cotunnite-type BaH2 / GGA-PBEsol / length of lattice vector a 6.653 Å / lattice constant b 4.107 Å / cell parameter along the c axis 7.712 Å [lab value: a = 6.792, b = 4.168, c = 7.858 Å (diffraction, on the paper's own axes)]
Heusler Ni2HfGa / RPBE / length of lattice vector a 6.141 Å [lab value: a = 6.045 Å (diffraction)]